With self-consistent phonons (a learned potential corrected by r2SCAN, on DFT's structure as the potential relaxed it when warm), we obtain for Rb2ZnSn (space group Cmcm) a volume at 300 K from SCPH with an r2SCAN-corrected machine-learned potential of 40.73 Å^3/atom and a σ^A (300 K, SCPH, r²SCAN-corrected ML potential) of 0.28. Calculations on MoO3·H2O (space group P-1) with r2SCAN+rVV10 yield a crystal density of 3.55 g/cc, an energy relative to the most stable decomposition products of 23 meV atom⁻¹ and a cohesive energy of the solid of 4.79 eV/atom. When it is measured, the density is 3.4 g/cm³ (triclinic). With r2SCAN meta-GGA, we obtain for RuSi₄P₄ (space group P1) a theoretical energy band gap of 1.66 eV. In experiments on it, the optical gap is 1.9 eV (at an unstated temperature, by diffuse reflectance). With r2SCAN meta-GGA, we obtain for BaOsO₃ (space group Pm-3m) a photon-energy span of the optically clear window above the lowest-lying plasmon mode of 1.80 eV, a hyperbolic window width ΔE of 0.58 eV, a C* (CIE L*C*h) of 28, a L* of 54, an a* of 13 and a CIE 1976 colour parameter b* of 25. With r2SCAN+rVV10, we obtain for NbMo₂Al (space group P4₂/mmc) a net transport spin polarization along the majority-spin direction of 0.0 %. Calculations on LiPd₂Cu (space group R-3m) with r2SCAN meta-GGA yield a crystal density of 8.66 g/cc, an energy relative to the most stable decomposition products of 71 meV atom⁻¹, a cohesive energy of the solid of 3.65 eV/atom and a total DOS at the Fermi energy of 0.39 per eV per atom. Calculations on Cu₂OF₃ (space group R-3) with r2SCAN meta-GGA yield a max. atomic moment of 1.12 Bohr magnetons and a saturation magnetization of 0.55 T. Calculations on WMoB2 (space group I41md) with r2SCAN meta-GGA yield a net magnetic moment μ of 0.00 μ_B/atom. Calculations on RbSnF3 (space group R3m) with r2SCAN meta-GGA yield a net magnetic moment μ of 0.00 μ_B/atom. Calculations on lithium niobite (LiNbO₂) with HSE06 hybrid DFT yield a theoretical lowest direct bandgap of 2.39 eV. With r2SCAN+D3, we obtain for NbAs₂S₂ (space group P3m1) a formation enthalpy of -0.71 eV/atom. Calculations on PdHgPb (space group F-43m) (compare: mixture) with RPBE yield a volume V from the Hammer–Hansen–Nørskov functional (RPBE) of 25.63 Å^3/atom and a RPBE formation energy of -0.055 eV/atom. Calculations on calcium azide (Ca(N₃)₂) (space group Fddd) with r2SCAN meta-GGA yield a static εr of 7.1. With Boltzmann transport with scattering in proportion to the density of states (r2SCAN's bands fitted to HSE06's, with spin-orbit coupling), we obtain for Tl2PbOsO6 (space group R-3) a thermoelectric power of the undoped compound at 600 K, with relaxation time inversely proportional to the density of states of 340 μV K⁻¹, a Seebeck coefficient α with DOS-proportional scattering at an n-type doping level of 10²¹ cm⁻³ and 600 K of -95 μV K⁻¹ and a p-type Seebeck coefficient S (p = 10²¹ cm⁻³, T = 600 K, τ⁻¹ ∝ DOS) of 18 μV K⁻¹. Calculations on LaAcI₂ (space group P-3m1) with r2SCAN meta-GGA yield a crystal density of 7.21 g/cc, an energy relative to the most stable decomposition products of 23 meV atom⁻¹, a cohesive energy of the solid of 3.72 eV/atom and a total DOS at the Fermi energy of 0.42 per eV per atom. With HSE06+D3, we obtain for HfAsI (space group Pmmn) a formation enthalpy of -0.94 eV/atom. With r2SCAN meta-GGA, we obtain for La8O8Te3Se (space group P4/mmm) a formation enthalpy of -3.32 eV/atom. Calculations on Cs₃H(SH)₂ (space group C2/m) with r2SCAN+rVV10 yield an atomic volume of 26.5 Å^3/atom. With r2SCAN+rVV10, we obtain for RaSrAs₂ (space group P-6m2) a formation enthalpy of -1.22 eV/atom. Calculations on PSBr (space group Pbcm) with the Bethe-Salpeter equation (on r2SCAN's bands) yield a Bethe-Salpeter binding energy Eb of the first singlet exciton of 0.592 eV, an E(first bright exciton) − E(S1) of 21 meV, a total oscillator strength per unit volume of the lowest-energy bright exciton of 1.19 per nm³, an oscillator strength f of the lowest-energy bright exciton, maximized over light polarization of 3.6 per nm³ and a singlet–triplet exchange splitting of the lowest exciton of 357.6 meV. Calculations on NbSiAs (space group P4/nmm) with r2SCAN meta-GGA yield a logarithmic average phonon frequency ω_log in r2SCAN of 19.9 meV and an electron–phonon coupling constant times mean square phonon energy in r2SCAN of 103 meV². Calculations on Hg₂Ta₂O₇ (space group Imma) with r2SCAN, of the electrons alone, at long wavelengths yield a RI of 2.476 and a birefringence δ of 0.097. With r2SCAN+rVV10, we obtain for CsNaO (space group Pnma) a net magnetic moment μ of 0.00 μ_B/atom. Calculations on BaIr2B2 (space group I4/mmm) with r2SCAN+rVV10 yield a crystal density of 10.29 g/cc, an energy relative to the most stable decomposition products of 16 meV atom⁻¹, a cohesive energy of the solid of 6.54 eV/atom and a total DOS at the Fermi energy of 0.226 per eV per atom.